Simulation summary

When Pd2Se3 (R-3m) is calculated with r2SCAN+rVV10, the atomic volume is 19.0 Å³ per atom.

We ran MACE-MPA-0 (machine-learned potential) on BiAlMg2O6 (R3, No. 146) and found that its bulk modulus K is 163 GPa.

We ran DFT-HSE06 on Al2TaC2 (Immm) (at 1.5 GPa) and found that its density of states N(E) averaged over approximately E_F ± 0.2 eV is 0.244 states/eV per atom.

In the lab, Fe0.5Ni0.5 (alloy, Fm-3m) shows an ordered moment of 2.6 μB (for Fe, neutron diffraction and magnetometry). When FeNi (Pm-3m, No. 221) is calculated with WC, the density of states N(E) averaged over approximately E_F ± 0.2 eV is 1.615 states/eV per atom, the Fermi velocity averaged over the Fermi surface is 2.621 10⁵ m/s, the spin polarization P close to the Fermi level is -78.99 % and the largest local spin magnetic moment μ_spin is 2.781 Bohr magnetons.

When MgCaLi2I6 (R3, No. 146) is calculated with DFT-PBEsol, the calculated E_g^dir is 3.512 eV.

When unstrained Fe3Ga (Pm-3m) is measured, the volume is 12.67 Å³/atom (diffraction). We ran DFT-r2SCAN on L12 Fe3Ga (Pm-3m) (-0.75% uniaxial strain along [111]) and found that its atomic volume is 12.2 Å³ per atom.

We ran SevenNet-0+D3(BJ) (machine-learned potential) on Zn2BaCs2Se4 (C2/m, No. 12) and found that its atomic volume is 32.4 Å³ per atom.

We ran WC on ordered K0.25Rb0.75LiTe (I4mm, No. 107) (-1.5% (001) biaxial strain) and found that its atomic volume is 30.7 Å³ per atom.

When Cu5CrAs (P4/mmm, No. 123) is calculated with DFT-PBEsol (remark: not the ground state), the net magnetization is 0.55 μB per atom.

When ScOBr (C2/m) (on the lattice of ScOI) is calculated with DFT (LDA) (remark: doubtful), the directional harmonic mean hole mass ⟨1/m_h*⟩⁻¹ is 1.323 m_0.

When Zr4SnS10 (C2/m) is calculated with SCAN, the calculated band gap E_g is 1.02 eV.

We ran DFT-r2SCAN on Al4Pd2Mn (R-3m, No. 166) (without spin polarization) (remark: doubtful: it includes the strain energy of another functional's geometry) and found that its total energy relative to the ferromagnetically initialized calculation is 630.2 meV per Mn atom.

As measured, TiSrO3 (cubic perovskite) has a smallest direct gap of 3.75 eV (298 K, Gamma-Gamma). We ran DFT-HSE06 on TiSrO3 (I4/m, No. 87) and found that its calculated E_g^dir is 4.522 eV.

When GaBiAg2S4 (I-42m, No. 121) (same cell size and shape as Ag2InGaS4) is calculated with WC, the calculated E_g^dir is 1.168 eV.

We ran DFT-r2SCAN on RbAsH4 (C2, No. 5) and found that its formation energy is 0.00 eV atom⁻¹.

When MnLiCs2Cl6 (Fm-3m, No. 225) is calculated with SevenNet-l3i5 (machine-learned potential) (remark: without LO-TO splitting), the highest optical phonon frequency at Γ is 308 1/cm.